| Compound | Symmetry | Case | measured | Theory | Remark | Result |
|---|---|---|---|---|---|---|
| Mn₂Cu₅Ni₅ | Pmc2₁, #26 | superlattice with a 2 + 2 repeat | - | DFT (PBEsol) | - | total magnetic moment per atom 0.7 μB per atom |
| Ni2CuSn | Amm2 | - | - | PET-OMat-S (machine-learned potential) | - | ΔH_f -0.1 eV/atom |
| Ca₂Ag₃Ga | R3̄m, #166 | - | - | r2SCAN+SOC | - | density of states N(E) averaged over approximately E_F ± 0.4 eV 0.474 states/eV per atom |
| Mn₂CoGa | F4̄3m, #216 | - | saturation moment per atom = 0.525 μB (5 K, magnetometry) | r2SCAN meta-GGA | doubtful: the run may have ended in a false, metastable or unconverged electronic or spin state | total magnetic moment per atom 2.0 μB per atom |
| RhAl₂ | Fm3̄m, #225 | - | - | PBEsol+DMFT | - | computed electronic band gap 0.0 eV |
| Mg₂Ag₂AsP | P4mm, #99 | superlattice with a 1 + 1 repeat | - | r2SCAN meta-GGA | - | ΔH_f -0.3 eV/atom |
| CoSe | - | 2D form, bilayer, one layer rotated by 180°, Se directly above Se | - | HSEsol | - | density of states N(E) averaged over approximately E_F ± 0.2 eV 0.581 states/eV per atom |
| Ca₂PN₃ | Cmc2₁, #36 | - | - | DFT (PBEsol) | - | ΔH_f -1.2 eV/atom |
| HfZrTeSe | Pm, #6 | superlattice with a 2 + 2 repeat | - | r2SCAN meta-GGA | - | density ρ 8.784 g/cc; average nearest-neighbor distance 2.779 Å; length of lattice vector a 6.807 Å; unit-cell edge length b 3.647 Å; c-axis length 14.51 Å; β (conventional cell) 90.01 ° |
| MnNi₅ | Amm2, #38 | - | - | HISS | - | density of states N(E) averaged over approximately E_F ± 0.4 eV 0.247 states/eV per atom; spin polarization around the Fermi energy -21.61 %; maximum spin magnetic moment on a single atom 3.991 μB |
| Ti₂GaC | R3m, #160 | - | - | DFT (PBEsol) | - | density of states N(E) averaged over approximately E_F ± 0.4 eV 0.413 states/eV per atom |
| ReTe₂ | P6₃/mmc, #194 | - | - | r2SCAN meta-GGA | - | density of states N(E) averaged over approximately E_F ± 0.4 eV 0.668 states/eV per atom |
| PtIn₂ | Fm3̄m, #225 | - | - | r2SCAN meta-GGA | - | density of states N(E) averaged over approximately E_F ± 0.4 eV 0.363 states/eV per atom; modulus of rigidity (Hill average) 31.44 GPa; VRH Young's modulus 85.91 GPa; elastic tensor component C11 145.5 GPa; elastic tensor component C12 87.82 GPa; elastic tensor component C44 33.30 GPa |
| PtAg₅ | P4/mmm, #123 | - | - | r2SCAN meta-GGA | - | density of states N(E) averaged over approximately E_F ± 0.4 eV 0.330 states/eV per atom |
| Zr3Ta3AlIr | R32 | 2 + 2 superlattice | - | r2SCAN meta-GGA | - | ΔH_f -0.3 eV/atom |
| hcp Au | P63/mmc | - | Au (fcc, Fm-3m): bulk modulus = 180 GPa | SevenNet-l3i5 (machine-learned potential) | - | bulk elastic modulus 136 GPa |
| Pb₃S₂I₂ | C2/m, #12 | - | - | r2SCAN meta-GGA | - | reciprocal of the direction-averaged inverse hole effective mass 0.418 m_0 |
| ordered PdAl₀.₅Ga₀.₅ | P4/mmm, #123 | superlattice with a 1 + 1 repeat | - | DFT (PBEsol) | - | ΔH_f -0.7 eV/atom |
| BaAuAs | P6₃/mmc, #194 | - | - | DFT (PBEsol) | - | ΔH_f -0.9 eV/atom |
| ordered CdSe₀.₂₅Te₀.₇₅ | P3m1, #156 | - | - | r2SCAN meta-GGA | - | length of lattice vector a 4.563 Å; c-axis length 14.93 Å; density ρ 5.623 g/cc; average nearest-neighbor distance 2.769 Å; average bond length from Cd to its 4 closest atoms 2.797 Å |
| ScCoBC | Pmm2, #25 | superlattice with a 1 + 1 repeat | - | DFT (PBEsol) | - | bulk elastic modulus 159 GPa |
| CoSnPb | P4/mbm, #127 | superlattice with a 1 + 1 repeat | - | r2SCAN meta-GGA | - | ΔH_f 0.3 eV/atom |
| Cs₂Cd₂SbBi | P4mm, #99 | - | - | LAK | doubtful: it includes the strain energy of another functional's geometry | ΔH_f -0.5 eV/atom |
| CoCu₂Ni₂ | I4mm, #107 | - | - | r2SCAN meta-GGA | - | V/N 11 Å³/atom |
| Co₄NiPt | Pmn2₁, #31 | superlattice with a 2 + 2 repeat | - | SOGGA | - | total magnetic moment per atom 1.3 μB per atom |
| Sc₃Ru₂Fe | P4/mmm, #123 | - | - | PBEsol+DMFT | - | largest paramagnetic-state d-shell local moment at long times 1.236 μB; largest unscreened (instantaneous) d-shell local moment 2.003 μB; quasiparticle mass enhancement 1.988 |
| MnSeS | P3m1 | 1 + 1 superlattice | - | mBEEF | doubtful: it includes the strain energy of another functional's geometry | ΔH_f -0.6 eV/atom |
| CaPbCu4O6 | Pmm2 | 1 + 1 superlattice | - | HSE06 hybrid DFT | - | computed electronic band gap 0.0 eV |
| Mn2Mo2Fe | P4/m | 1 + 1 superlattice | - | rMS-RPBEl | - | density of states N(E) averaged over approximately E_F ± 0.4 eV 0.883 states/eV per atom; spin polarization around the Fermi energy 27.22 %; maximum spin magnetic moment on a single atom 2.787 μB |
| Ti3Sb | Cmcm | - | - | DFT (PBEsol) | - | density of states N(E) averaged over approximately E_F ± 0.4 eV 1.113 states/eV per atom |
| MnPtSe2S2 | Cm | 1 + 1 superlattice | - | PBEsol+SOC | - | maximum spin magnetic moment on a single atom 2.974 μB; max. abs. orbital moment on a single atom 0.016 μB |
| Cu3Ag3In2 | R-3m | 1 + 1 superlattice | - | SG4 | - | density of states N(E) averaged over approximately E_F ± 0.4 eV 0.302 states/eV per atom |